Calculated properties

[rSCAN] CrWTaC (P3̄m1), P3̄m1 ordering, 17% unlike pairs (remark: doubtful: it includes the strain energy of another functional's geometry): E_f = 0.12 eV atom⁻¹
[PBE] MnYbO₂ (R3̄m) (remark: not the ground state): E_f = -2.33 eV atom⁻¹
[LDA] Sn3C (P-3m1): E_f = 0.73 eV atom⁻¹
[r²SCAN] ordered PbZr₀.₅Ti₀.₅O₃ (P4mm) (remark: doubtful: it includes the strain energy of another functional's geometry): E_f = -2.67 eV atom⁻¹
[LDA] BAlN₂ (P3m1): E_f = -1.30 eV atom⁻¹
[PBE] ordered Cd₀.₅Zn₀.₅S (P3m1), P3m1 ordering, 38% unlike pairs: E_f = -0.71 eV atom⁻¹
[PET-OMAD-S (machine-learned potential)] W₄V (Fmmm): E_f = -0.03 eV atom⁻¹
[MACE-MPA-0 (machine-learned potential)] CdSnTe₂ (R3̄m): E_f = -0.33 eV atom⁻¹
[PBEsol] Nb₂B (P3̄m1): E_f = -0.31 eV atom⁻¹
[PET-OMat-S (machine-learned potential)] ordered InSb₀.₂₅As₀.₅P₀.₂₅ (P4̄2m): E_f = -0.18 eV atom⁻¹
[vdW-DF2] Mo6GaBi (Pm-3) (remark: doubtful: it includes the strain energy of another functional's geometry): E_f = 0.44 eV atom⁻¹
[PBE] ScLaGe (I4/mmm): E_f = -0.71 eV atom⁻¹
[PET-OMat-S+D3(BJ) (machine-learned potential)] Al₂Ga₃InN₆ (Cm): E_f = -0.79 eV atom⁻¹
[PBE] tungsten trioxide (WO₃) (P4̄2₁m): E_f = -2.17 eV atom⁻¹; vs measured: WO3 (P21/c): formation enthalpy -842.9 kJ/mol
[r²SCAN] CoMo (Pm3̄m): E_f = 0.18 eV atom⁻¹
[MACE-MPA-0 (machine-learned potential)] Hg6S3Se2Te (P3m1): E_f = -0.15 eV atom⁻¹
[SevenNet-0 (machine-learned potential)] TlInZr2O6 (Amm2): E_f = -2.33 eV atom⁻¹
[r²SCAN] Y2ScAlO6 (P-6m2) (remark: doubtful: it includes the strain energy of another functional's geometry): E_f = -3.73 eV atom⁻¹
[PBE] WNbO4 (P21/c): E_f = -2.20 eV atom⁻¹
[PBE+D3(BJ)] ordered SnSe₁.₅Te₀.₅ (Pmn2₁): E_f = -0.18 eV atom⁻¹
[BLYP] Ti₂MoHfO₈ (P422) (remark: doubtful: it includes the strain energy of another functional's geometry): E_f = -2.85 eV atom⁻¹
[rSCAN] ordered PbHf₀.₅Ti₀.₅O₃ (Amm2) (remark: doubtful: it includes the strain energy of another functional's geometry): E_f = -2.74 eV atom⁻¹
[rev-vdW-DF2] SnSeTe (P6̄m2): E_f = -0.09 eV atom⁻¹
[PBE] ordered In₀.₇₅Ga₀.₂₅Se (I4̄2m): E_f = -0.47 eV atom⁻¹